- Cd₃In₂GaP₃Se₃ [Cm], -0.8% (010) biaxial strain: DFT (LDA) computed energy band gap 0.35 eV
- CaSnN2 [I-42d]: r2SCAN+D3(BJ)-ATM (remark: without LO-TO splitting) highest Γ-point phonon frequency 674 cm-1
- A15 Ta₃Au: SevenNet-l3i5 (machine-learned potential) atomic volume 18.1 Å³ per atom [measured: volume 17.78 Å³/atom (diffraction)]
- Ta2Nb2Pt [Cm], +3.6% uniaxial strain along [010], other dimensions held: SevenNet-l3i5 (machine-learned potential) lowest zone-centre optic mode frequency (negative when imaginary) 79.30 cm-1
- RuPtGa₂ [P4/mmm]: DFT-PBEsol computed energy band gap 0.00 eV
- Sc₂ZrCu₃ [P4/mmm]: DFT (r2SCAN) ΔEf -0.22 eV atom⁻¹
- zinc-blende GaN [F4̄3m]: r2SCAN+D3(BJ) atomic volume 11.6 Å³ per atom [measured: GaN (P63mc): volume 11.52 Å³/atom (diffraction)]
- Pt₃Si₂ [P3̄m1]: PET-OMAD-S (machine-learned potential) atomic volume 15.7 Å³ per atom
- delafossite AgAlO₂ [R3̄m], +0.5% (0001) biaxial strain: DFT (r2SCAN) lattice parameter a 2.894 angstrom, lattice parameter c 18.36 angstrom, calculated density 6.244 g cm⁻³, avg. NN distance rNN 1.969 angstrom, shortest bond length from O to its first coordination sphere 1.922 angstrom, distance from oxygen to the furthest atom in its first coordination sphere 2.109 angstrom [measured: unstrained AgAlO2 (3-layer polytype, R-3m): a = 2.89, c = 18.27 Å (powder)]
- Sc₃SnTe₂ [Immm]: N12 computed energy band gap 0.00 eV
- MgAgCl₃ [P3̄1m]: hybrid DFT (HSE06) computed direct band gap 4.700 eV
- Na2PbS2 [P-3m1]: DD-r2SCANH computed direct band gap 2.944 eV
- HfTa [Fd-3m], on the lattice of HfW: SCAN+rVV10 D(E) averaged from about 0.2 eV below to about 0.2 eV above EF 1.371 states/eV per atom, ⟨vF⟩ 5.006 10⁵ m/s
- SnRuGe [F4̄3m]: revTPSS D(E) averaged from about 0.2 eV below to about 0.2 eV above EF 0.776 states/eV per atom, ⟨vF⟩ 4.883 10⁵ m/s
- NaGaSeTe [I2₁2₁2₁]: DFT-PBEsol transverse elastic wave velocity in the polycrystal 1.216 km s⁻¹, elastic Debye temperature θD 132.8 K
- Cd₂Sn₂NAs₃ [C2]: DFT (r2SCAN) ΔEf -0.05 eV atom⁻¹
- Hf₂NbGe [P4/mmm]: DFT-PBEsol lowest zone-centre optic mode frequency (negative when imaginary) 100.8 cm-1, 300 K lattice-scattering resistivity in the basal plane 25.89 uOhm cm, ρph(300 K) along c 45.91 uOhm cm, λe-ph 0.520, electron MFP at room temperature 4.384 nm
- Hg₄Zn₃Se₂Te₅ [R3m], under biaxial strain of +2.4% in the (112̄0) plane, other dimensions fixed: DFT-PBEsol (remark: without LO-TO splitting) highest Γ-point phonon frequency 197 cm-1
- Ti2CuAl3 [P3m1]: DFT-PBEsol elastic tensor component C33 249.4 GPa, elastic tensor component C44 46.86 GPa, Poisson's ratio (Hill) 0.328, polycrystalline longitudinal elastic wave velocity vl 6.128 km s⁻¹, transverse elastic wave velocity in the polycrystal 3.104 km s⁻¹, elastic Debye temperature θD 415.3 K
- Sc₃SiC [Pm3̄m]: AM05 D(E) averaged from about 0.2 eV below to about 0.2 eV above EF 0.451 states/eV per atom
- Cd₃In₂GaSb₃S₃ [Cm]: MACE-MPA-0 (machine-learned potential) modulus of rigidity (Hill average) 16.80 GPa, E_VRH 44.68 GPa, ω_max(Γ) of the simulation cell 256.1 cm-1, E_mix (ref. CdGaSbS and CdInSbS, both R3m) -0.693 meV atom⁻¹, Poisson's ratio (Hill) 0.330, polycrystalline longitudinal elastic wave velocity vl 3.623 km s⁻¹
- VB [Pnma], at the lattice parameters of MnB: SevenNet-0 (machine-learned potential) lowest zone-centre optic mode frequency (negative when imaginary) 215.8 cm-1
- Y₃Zn [P4/mmm]: DFT (LDA) atomic volume 25.3 Å³ per atom
- ZnBiTe [Pmn2₁]: DFT (LDA) (remark: doubtful) D(E) averaged from about 0.2 eV below to about 0.2 eV above EF 0.350 states/eV per atom
- ScMnFe2Co2 [Imm2]: DFT (LDA) (remark: doubtful: it includes the strain energy of another functional's geometry) ΔEf 0.00 eV atom⁻¹
- MgHfIrAl [F4̄3m], at the lattice parameters of MgHfIrGa: MS0 D(E) averaged from about 0.2 eV below to about 0.2 eV above EF 0.185 states/eV per atom, ⟨vF⟩ 3.131 10⁵ m/s
- ZrTa₂Rh₉ [P3̄m1]: r2SCAN+rVV10 D(E) averaged from about 0.4 eV below to about 0.4 eV above EF 0.618 states/eV per atom
- Cd₄ZnSTe₄ [Cm]: DFT (r2SCAN) ΔEf -0.60 eV atom⁻¹
- Ga₂Sc₃N₅ [R3m]: MACE-MPA-0 (machine-learned potential) ΔEf -1.14 eV atom⁻¹
- Mg₂SnGeP₄ [I4̄]: PET-MAD-S 1.6 (machine-learned potential) atomic volume 23.7 Å³ per atom
- Cd2Hg2SeS2Te [Pm], +2% uniaxial strain along [010]: DFT (r2SCAN) lattice parameter a 7.049 angstrom, lattice parameter b 4.430 angstrom, lattice parameter c 7.413 angstrom, calculated density 6.432 g cm⁻³, avg. NN distance rNN 2.615 angstrom, shortest bond length from Te to its first coordination sphere 2.792 angstrom
- K₂CdSnS₄ [I4̄2m]: PET-MAD-S 1.6 (machine-learned potential) (remark: without LO-TO splitting) highest Γ-point phonon frequency 348 cm-1